Computed values

Calculations on SrCaHf2O4F4 (Pm) with DFT-LDA (remark: doubtful: it includes the strain energy of another functional's geometry) yield a formation energy per atom of -3.89 eV per atom. With DFT (PBEsol), we obtain for karrooite (MgTi2O5) (Cmcm) a formation energy per atom of -3.11 eV per atom. Measurements on it find a formation enthalpy of -2509 kJ/mol (298 K, NIST-JANAF thermochemical tables). With MACE-MPA-0 (machine-learned potential), we obtain for a two-dimensional crystal of Zr2VSe6 a formation energy per atom of -1.08 eV per atom. Calculations on PtTe (R-3m) with DFT-LDA (remark: doubtful: it includes the strain energy of another functional's geometry) yield a formation energy per atom of -0.32 eV per atom. With DFT-LDA, we obtain for NbW3Se3S5 (Pm) (remark: doubtful: it includes the strain energy of another functional's geometry) a formation energy per atom of -0.78 eV per atom. With DFT (PBE), we obtain for BaAg2As2 (I4/mmm) (remark: doubtful: it includes the strain energy of another functional's geometry) a formation energy per atom of -0.52 eV per atom. Calculations on InGa3Al2Sb6 (P3m1) with DFT (PBEsol) yield a formation energy per atom of -0.09 eV per atom. Calculations on ordered MoSe0.75Te1.25 (Pm) with DFT (PBE) (remark: doubtful: it includes the strain energy of another functional's geometry) yield a formation energy per atom of -0.28 eV per atom. Calculations on B2NP (R3m) with DFT (PBE) yield a formation energy per atom of -0.24 eV per atom. Calculations on ordered Mg0.4Zn0.6O (Imm2) with DFT (PBE) yield a formation energy per atom of -1.89 eV per atom. Calculations on SrO10 (P4/mcc) with PBE+D3(BJ) yield a formation energy per atom of -0.46 eV per atom. Calculations on Sb2S3 (Pnma) with DFT (r2SCAN) (remark: doubtful: it includes the strain energy of another functional's geometry) yield a formation energy per atom of -0.29 eV per atom. Measurements on it find a formation enthalpy of -36 kcal/mol (298 K). With vdW-DF-cx, we obtain for a sheet of W2S3Se (Pm) (1 layer) (remark: doubtful: it includes the strain energy of another functional's geometry) a formation energy per atom of -0.82 eV per atom. With DFT (PBEsol), we obtain for Al6SbP2As3 (P31m) a formation energy per atom of -0.42 eV per atom. With DFT-LDA, we obtain for InGa2AlP4 (Pm) a formation energy per atom of -0.41 eV per atom. With PET-MAD-S 1.6 (machine-learned potential), we obtain for B2 AgSc (Pm-3m) a formation energy per atom of -0.27 eV per atom. In the lab, it shows a formation enthalpy of -52.5 kJ/mol. With DFT (r2SCAN), we obtain for BaAlSi (P-6m2) a formation energy per atom of -0.47 eV per atom. Calculations on Al2B2P3N (Pm) with PBE+D3(BJ) (remark: doubtful: it includes the strain energy of another functional's geometry) yield a formation energy per atom of -0.38 eV per atom. With DFT (PBEsol), we obtain for AuCu3-type YIn3 (Pm-3m) a formation energy per atom of -0.51 eV per atom. With DFT (r2SCAN), we obtain for TaMoCN (P-6m2) a formation energy per atom of -0.55 eV per atom. Calculations on Pb4Sn2Se4TeS (Amm2) with MACE-MPA-0 (machine-learned potential) yield a formation energy per atom of -0.48 eV per atom. With optB88-vdW, we obtain for NiCu (Pm-3m) (remark: doubtful: it includes the strain energy of another functional's geometry) a formation energy per atom of 0.08 eV per atom. With DFT (PBEsol), we obtain for Al6PSb3As2 (Pm) a formation energy per atom of -0.25 eV per atom. With MACE-MPA-0 (machine-learned potential), we obtain for β-LiGaO2 a formation energy per atom of -2.17 eV per atom. With DFT-LDA, we obtain for NbWC (P3m1) (remark: doubtful: it includes the strain energy of another functional's geometry) a formation energy per atom of -0.36 eV per atom. Calculations on Pb2SnSTe2 (Cm) with DFT (r2SCAN) yield a formation energy per atom of -0.44 eV per atom. Calculations on a two-dimensional crystal of GeSb2Se4 (R3m) (thickness 1 layer) with DFT (r2SCAN) (remark: doubtful: it includes the strain energy of another functional's geometry) yield a formation energy per atom of -0.21 eV per atom. With MACE-MPA-0 (machine-learned potential), we obtain for K2Y2SO3 (Pm) a formation energy per atom of -2.56 eV per atom. Calculations on Ti2CN (R-3m) with DFT (PBEsol) yield a formation energy per atom of -1.48 eV per atom. Calculations on Hf4WC5 (Immm) with PET-MAD-S 1.6 (machine-learned potential) yield a formation energy per atom of -0.89 eV per atom. With rev-vdW-DF2, we obtain for a two-dimensional crystal of NiGa2S4 (P-3m1) (thickness 1 layer) a formation energy per atom of -0.61 eV per atom. With DFT (PBE), we obtain for Mg2Pt3O8 (R-3m) (remark: doubtful: it includes the strain energy of another functional's geometry) a formation energy per atom of -1.17 eV per atom.